Calculated properties

[LDA] VMnIrNi (Pmmm): electronic DOS in a window of about ±0.2 eV centered on the Fermi energy = 0.705 states/eV per atom, mean carrier speed at the Fermi energy = 3.628 10⁵ m/s, near-EF spin polarization = -5.13 %, Voigt–Reuss–Hill shear modulus = 161.0 GPa, aggregate Young's modulus Y (VRH) = 405.6 GPa, maximum site-projected spin moment = 1.297 Bohr magnetons
[PBEsol] Li3TaO4 (Pmn21): atomic volume = 11.1 Å^3/atom; vs measured: Li3TaO4 (C2/c): volume = 9.39 Å³/atom (diffraction)
[optB88-vdW] C5H3At2N (Fmm2): hole effective mass (harmonic mean over directions) = 0.948 m₀
[vdW-DF-cx] delafossite PdCoO2 (R-3m): computed band gap = 0.00 eV; vs measured: band gap = 0 eV (a metal, no gap)
[HISS] Ca3Ag2Sn (P4/mmm) (remark: doubtful): aggregate shear-wave velocity VS = 2.077 km/s, Debye temperature ΘD from the average sound velocity = 229.1 K
[SevenNet-l3i5 (machine-learned potential)] Y2C3N6 (C2/m): atomic volume = 13.1 Å^3/atom
[SevenNet-0 (machine-learned potential)] Sc2SiSe (R-3m): atomic volume = 20.8 Å^3/atom
[HSE06+D3] rhombohedral Se (R-3), pressure: 3 GPa (remark: doubtful: two programs disagree under rev-vdW-DF2): a = 10.94 Å, mean nearest-neighbour distance = 2.348 Å, min. Se–1NN distance = 2.348 Å, first-shell Se bond distance (max.) = 2.348 Å; vs measured: Se (rhombohedral, R-3) at ambient pressure: a = 11.4 Å (X-ray diffraction)
[PBEsol+DMFT] CaLa2RhO6 (R-3), biaxially strained by -1.5% in the (0001) plane: maximum long-time d-shell magnetic moment in the paramagnetic phase = 0.805 Bohr magnetons, largest instantaneous d-shell moment m_inst = 1.399 Bohr magnetons
[HSE06+D3(BJ)] C7H10NO5P (P-1): computed band gap = 4.64 eV
[r2SCAN] CoPtPdSi3 (P4mm), pressure: 10 GPa: computed band gap = 0.00 eV
[revTPSS] Nb2SSeTe2 (P3m1): electronic DOS in a window of about ±0.2 eV centered on the Fermi energy = 0.913 states/eV per atom